Computed values

CdZnTeSe (R3m), +3.6% shear strain between [1-100] and [0001] by DFT-LDA (remark: doubtful: it includes the strain energy of another functional's geometry) -> energy relative to the unstrained cell 2.002 meV/atom
KCrH$_{3}$ (Pm-3m, no. 221) by GGA-PBEsol -> net moment 0.80 μB/atom
MgMnSeTe (Pmm2, no. 25) by PBEsol+U (remark: not the ground state) -> transverse speed of sound in a polycrystal 1.749 km/s, elastic Debye temperature 190.6 K
AlBN$_{2}$ (P-6m2, no. 187), external pressure of 1 GPa by PBE+D3 -> mean electron mass 0.71 m_e
PbHgS2 (R-3m) by DFT-LDA (remark: without LO-TO splitting) -> top optical phonon 251 cm-1
tetragonal ZrOS, uniaxially strained by -2% along [110] by GGA-PBEsol -> lattice constant a 3.542 Å, lattice constant c 6.367 Å, density 5.793 g/cm³, mean distance to the nearest neighbour 2.353 Å, shortest distance from O to its first shell of neighbours 2.170 Å, longest distance from O to its first shell of neighbours 2.170 Å; vs experimental value: unstrained ZrOS (cubic, P213): density = 4.87 g/cm³
MgTiO$_{3}$ (P4mm, no. 99) by DFT-LDA -> volume 11.7 Å³/atom; vs experimental value: MgTiO3 (R-3): volume = 10.26 Å³/atom (diffraction)
GeSnN2 (R-3m), at 5 GPa by DFT-LDA -> volume 12.1 Å³/atom
InGaSeTe, sheet by GGA-PBEsol -> lattice constant a 4.008 Å, mean distance to the nearest neighbour 2.619 Å, height between the outermost atoms 5.206 Å
Pt$_{3}$Pd$_{4}$NiSi$_{8}$ (Pm, no. 6) by WC (remark: doubtful: it includes the strain energy of another functional's geometry) -> energy of formation -0.61 eV/atom
ordered Ca$_{0.5}$Sr$_{0.5}$TiO$_{3}$ (Amm2, no. 38) by GGA-PBE -> volume 12.2 Å³/atom
wurtzite InSb (P63mc), +1.2% biaxial strain in the (11-20) plane by rSCAN -> energy relative to the unstrained cell 2.437 meV/atom, mean in-plane stress, positive in tension 0.935 GPa
AlBNP (P3m1), +2% biaxial strain in the (0001) plane by PW91 -> lowest optical phonon at the zone centre (negative if imaginary) 182.4 cm⁻¹
SrIn$_{2}$As$_{2}$ (P6$_{3}$/mmc, no. 194), uniaxially strained by -3.6% along [11-20] by SCAN (remark: doubtful: the gap is so narrow that the bands may be crossed or inverted) -> calculated smallest direct gap 0.105 eV
hcp Sn, external pressure of 4.5 GPa by DFT-LDA -> calculated band gap 0.00 eV; vs experimental value: Sn (α (gray tin)) at ambient pressure: band gap = 0.0 eV
Zn2SSe (P3m1) by PBE0@PBE -> calculated smallest direct gap 3.136 eV